Computed values

According to PET-OMAD-S (machine-learned potential), a (10-10)-oriented wurtzite indium(III) phosphide surface (7.2 Å film) has a surface formation energy of 0.60 J/m². In experiments on InP (F-43m), the surface energy is 0.86 J/m² ((110) face, fracture surface energy).
At the DFT-LDA level, the (11-20) surface of PbSnSSe (space group R3m) (4.3 Å film) shows an ionization energy of 4.90 eV.
At the HSE06@PBE level, a (0 1 0)-oriented orthorhombic ordered Mg0.6Zn0.4O surface (space group Immm) (8.5 Å film) shows an ionization energy of 6.53 eV.
At the WC level, cubic Au3AgAl12 (space group Im-3m) (remark: doubtful: it includes the strain energy of another functional's geometry) shows an energy of mixing ΔE_mix (reference states: Al3Ag and Al3Au, both in space group Pm-3m) of 1.823 meV per atom.
According to DFT (PBE), a (11-20)-oriented delafossite copper indium oxide surface (6.7 Å film) has an ionization energy of 4.77 eV.
At the r2SCAN meta-GGA level, hexagonal TaSiC2 (space group P6_3mc) shows a DOS within ~0.4 eV of EF of 0.333 states/eV per atom.
At the HSE06 hybrid DFT level, a C(S) center in rhombohedral ordered PbTe0.5S0.5 (space group R-3m) (under -1.5% of biaxial strain in the (0001) plane ({111} on the underlying cubic axes), 1 in 7) shows a calculated max. energy gap near EF of 0.661 eV, a calculated energy of the lowest unoccupied state relative to the highest occupied state of 0.205 eV, a total magnetic moment per cell of 0.000 Bohr magnetons and a maximum local spin moment of 0.000 Bohr magnetons.
At the r2SCAN meta-GGA level, a (0 0 1)-oriented monoclinic yttrium tantalate surface (space group P2_1) (16.1 Å film) shows a calculated minimum direct band gap of 3.131 eV. In experiments on bulk YTaO4 (C2/c), the optical gap is 5.0 eV (single crystal, absorption edge from Tauc plots of polarized transmittance).
According to rVV10, a sheet of ZrPtSb2Br2 (space group Pm) (1 layer) (remark: doubtful: the cells may differ in a second way, such as a distortion that only some of them made, so their differences needn't come from the stated change) has an E_vac − EF of 4.91 eV.
According to r2SCAN meta-GGA, a W(Nb) center in cubic IrNbTa2 (space group Fm-3m) (1 in 8) has a DOS within ~0.4 eV of EF of 0.474 states/eV per atom.
At the DFT (PBEsol) level, Ti4CS (space group I-4m2) shows a DOS within ~0.2 eV of EF of 0.567 states/eV per atom.
At the HSE06@PBE level, monoclinic InB2Al3P6 (space group Cm) shows a calculated bandgap energy of 1.13 eV.
At the rev-vdW-DF2 level, the (110) surface of chalcopyrite AgGaS2 (space group I-42d) (10.0 Å film) shows a calculated minimum direct band gap of 1.676 eV. As measured, bulk AgGaS2 (chalcopyrite, I-42d) has a band gap of 2.64 eV.
At the DFT (PBEsol) level, a (0 1 0)-oriented orthorhombic ordered Sn0.5Si0.5O2 surface (space group Cmmm) (9.7 Å film) shows an ionization energy of 7.02 eV.
At the DFT (PBE) level, a neutral Ge-on-Si antisite (site 2 of 5) in Ti8Si7Ge (space group P2/m) (32-atom cell, from the pure elements) shows an E_form of 0.20 eV.
According to PBE+D3(BJ), a sheet of monoclinic BiSb3Se3Te3 (space group Cm) (2 layers) (remark: doubtful) has an electron affinity (EA) of 4.91 eV.